NiP2O6 (space group C2/c, No. 15), neutral Ni-site vacancy (V_Ni) (site 2 of 2), 36 atoms per supercell / HSEsol / theoretical widest DOS gap near the Fermi level E_F: 2.121 eV / theoretical highest occupied to lowest unoccupied eigenvalue gap: 0.677 eV / total spin moment m_s of the cell: 6 μB / maximum spin magnetic moment on a single atom: 1.938 μB
hexagonal Li3Sb (space group P63/mmc, No. 194) / AM05 / V/N: 20 A^3/atom [measured: volume 19.88 Å³/atom (diffraction)]
Mg2ZnO3 (space group P21/m, No. 11), neutral O-site vacancy (V_O) (next to 3 Mg and 3 Zn), pure-element reservoirs, 24-atom supercell / r²SCAN / defect formation energy: 5.6 eV
LiCo3Fe3Si2Ge2 (space group R3m, No. 160) / GGA-PBE / theoretical bandgap: 0.0 eV
Ba2N(11-20) slab (space group R-3m, No. 166), 8.1 Å thick / r²SCAN+D3(BJ)+SOC / work function φ: 1.8 eV
hcp Co (space group P63/mmc, No. 194), Pt on a lattice site (Pt_Co), substituted fraction x = 1/36 / r²SCAN (remark: doubtful: it includes the strain energy of another functional's geometry) / substitution energy E_sub: -0.3 eV
cassiterite (SnO2), (001) surface, 8.0 Å thick / GGA-PBEsol / ionization potential (IP): 6.5 eV [measured: SnO2 (rutile, P42/mnm): ionisation energy 8.5 eV]
KC (space group Immm), (100) surface, 4.7 Å film / HSE03 / ionization potential (IP): 4.3 eV
WNbO4 (space group Cmmm, No. 65) / GGA-PBEsol / V/N: 11 A^3/atom
AgRu(11-20) slab (space group P-6m2, No. 187), 6.7 Å thick / PET-OMat-S (machine-learned potential) / surface energy per unit area: 1.3 J/m2
NbW3SSe7 (space group P3m1, No. 156), neutral Se-site vacancy (V_Se) (site 6 of 7), 36 atoms per supercell / DFT-LDA / N(E) within ~0.4 eV of E_F: 0.237 states/eV per atom
wurtzite AlN(10-10) slab, 13.5 Å thick / r²SCAN / ionization potential (IP): 5.8 eV [measured: AlN (P63mc): ionisation energy 9.5 eV (air-exposed epitaxial film, unchanged after sputter and anneal, synchrotron ARUPS)]
cubic GeTe(100) slab, 17.9 Å thick / GGA-PBEsol (remark: doubtful: the cells may differ in a second way, such as a distortion that only some of them made, so their differences needn't come from the stated change) / theoretical bandgap: 0.5 eV [measured: bulk GeTe (amorphous): optical gap 0.5 eV (300 K, photon energy where absorption coefficient is 100 cm-1, optical absorption)]
InS (space group P63/mmc, No. 194), isolated sheet, 1-layer-thick film / PBE+D3(BJ) / formation energy from the elements: -0.5 eV per atom
HfZr2N3 (space group I4/mmm, No. 139) / GGA-PBE / N(E) within ~0.4 eV of E_F: 0.324 states/eV per atom
Ba2PbAs2(100) slab (space group Cmc21, No. 36), 8.9 Å thick / GGA-PBEsol / average nearest-neighbor distance ⟨d_NN⟩: 2.942 Å / slab thickness d between the centres of the outermost atoms: 7.473 Å / shortest nearest-neighbor distance: 2.745 Å